With r2SCAN+D4, we obtain for AgAuRb₂Se₂ [C2/m] a theoretical smallest direct gap of 2.015 eV. With HISS+SOC, we obtain for AsO₅Ta [P4/nmm] (constrained to the TaPO₅ lattice) a theoretical smallest direct gap of 7.253 eV. With r2SCAN+rVV10, we obtain for HfSnPtSe6 [R3] (at 4.5 GPa) a theoretical smallest direct gap of 1.131 eV. With DD-RSH-CAM, we obtain for ordered AlAs₀.₂₅Sb₀.₇₅ [Amm2] a theoretical smallest direct gap of 1.026 eV. With DFT-HSE06, we obtain for LiSe₂Y [I4₁/amd] (constrained to the LiYS₂ lattice) a theoretical smallest direct gap of 2.086 eV. With DFT-r2SCAN, we obtain for CsLi₂Sb [Pmmn] a theoretical smallest direct gap of 1.226 eV. With M08-HX, we obtain for Hg₃K₃Rb₃SeTe₂ [Imm2] (at 3 GPa) a theoretical smallest direct gap of 4.591 eV. With HISS, we obtain for F₆InNaZr [P312] a theoretical smallest direct gap of 5.968 eV, a shear modulus (Hill average) of 7.14 GPa, a Young's modulus (Hill average) of 19.19 GPa, an elastic constant C11 of 38.89 GPa, an elastic constant C12 of 23.07 GPa and an elastic constant C13 of 13.49 GPa. With DFT-HSE06, we obtain for germanium carbide (GeC) [P4₂/mnm] (constrained to the SiC lattice) a theoretical smallest direct gap of 3.495 eV. Calculations on NaLi2AgI4 [I-42m] with DFT-HSE06 yield a theoretical smallest direct gap of 4.242 eV. Calculations on MgO₃Zn₂ [P3m1] (at 20 GPa) with WC yield a theoretical smallest direct gap of 1.413 eV. Experiment gives MgO3Zn2 (alloy, P63mc) a band gap of 3.99 eV (film, optical transmission). Calculations on CaO₈Sc₄Sr [F4̄3m] (+2.25% (110) biaxial strain, out-of-plane dimension fixed) with DFT-PBEsol yield a theoretical smallest direct gap of 3.849 eV. Calculations on AsF₆K₂Tl [R3] with DFT-r2SCAN yield a theoretical smallest direct gap of 4.987 eV. With DFT-r2SCAN, we obtain for Cl₂I₂Li₃Na [C2] a theoretical smallest direct gap of 4.759 eV. With SCAN0, we obtain for At₂CsFr [P4/mmm] ((001) in-plane biaxial strain of -0.8%) a theoretical smallest direct gap of 4.604 eV. Calculations on Sb₂Se₂Te [R3m] (uniaxial strain ε = +2.4% along [11̄00]) with r2SCAN+rVV10 yield a theoretical smallest direct gap of 0.458 eV.